[DFT (PBEsol)] Hf2Pb2C (R-3m): E_f = -0.47 eV/atom
[r2SCAN+D3(BJ)] C7H5Br2NO2 (P-1), -1% uniaxial strain along [010]: atomic volume = 12.0 Å³/atom; vs experiment: unstrained C7H5Br2NO2 (P-1): volume 12.35 Å³/atom (293 K, diffraction)